First-principles data

compound	space group	case	expt.	method	E_form [eV atom⁻¹]
ZnAl2O4 spinel	Fd-3m	-	formation enthalpy -2071 kJ/mol (298 K)	PBE0	-2.8
YbPt2Pb	Pmma	-	-	r2SCAN+rVV10	-0.8
TiSe2	P63mc	-	-	rev-vdW-DF2	-1.1
Zr2Pb2C	P-3m1, trigonal	-	-	r2SCAN meta-GGA	-0.5
LaMg2Pd	Cmcm, orthorhombic	-	-	r2SCAN+rVV10	-0.5
BaNiN	Pnma, orthorhombic	-	-	r2SCAN meta-GGA	-0.6
NaBO2	I-42d	-	NaBO2 (R-3c): formation enthalpy -977 kJ/mol (298 K)	r2SCAN meta-GGA	-2.4
HfZrGe2	Amm2, orthorhombic	-	-	r2SCAN meta-GGA	-0.8
ThNI (thorium nitride iodide)	R-3m, rhombohedral	-	-	r2SCAN+D4	-2.0
MgTeO3 (magnesium tellurite)	R-3, rhombohedral	-	-	HSE06+D3	-1.8
Er3Cu4Sn4	Immm, orthorhombic	-	-	r2SCAN meta-GGA	-0.5
Ag2SiSe3	P1	-	-	r2SCAN+rVV10	-0.3
PbSe	Cmcm	-	PbSe (Fm-3m): formation enthalpy -99.997 kJ/mol	r2SCAN+rVV10	-0.6
BaLa3SnSb	P4/nmm, tetragonal	-	-	DFT (PBE)	-0.7
KSbO2	C2/c, monoclinic	-	-	r2SCAN meta-GGA	-1.7
PtO2	P63mc	-	PtO2 (phase not stated): formation enthalpy -134 kJ/mol (298 K)	r2SCAN+D4	-0.6
Sr2MnFeO6	P4/mmm, tetragonal	-	-	r2SCAN+U	-2.4
Ba3MgS3Cl2	P63/mcm	-	-	r2SCAN meta-GGA	-2.4
B2SeS	P-3m1	-	-	r2SCAN+D4	-0.3
Tl2SrXeSe2	R-3m, rhombohedral	-	-	rev-vdW-DF2	-0.9
NaY2GaSe4	C2/m, monoclinic	-	-	r2SCAN+rVV10	-1.7
VRe2Si2	I4/mmm, tetragonal	-	-	DFT (PBEsol)	-0.5
PbMg(CO3)2	R-3, rhombohedral	-	-	r2SCAN meta-GGA	-1.9
ZnIn2S4	P3m1	-	-	r2SCAN+rVV10	-0.8
PON	P212121	no spin	PON (alloy, I-42d): formation enthalpy -371.7 kJ/mol (298 K, high-temperature solution calorimetry in sodium molybdate melt)	r2SCAN meta-GGA	-1.3
BeAlB	F-43m, cubic	-	-	r2SCAN+rVV10	-0.1
NaHf4Os3Au2	P4/mmm	-	-	r2SCAN meta-GGA	-0.6
NaLi3I3Cl	Pm-3m, cubic	-	-	HSE06 hybrid DFT	-1.4
CrTh2N3	Immm, orthorhombic	-	-	r2SCAN meta-GGA	-1.6
CaMgAg2	Fm-3m, cubic	-	-	r2SCAN meta-GGA	-0.2
Lu5Pt2Sb	I4/mcm	-	-	r2SCAN meta-GGA	-1.1
LaPd2Tl	Fm-3m, cubic	-	-	r2SCAN meta-GGA	-0.6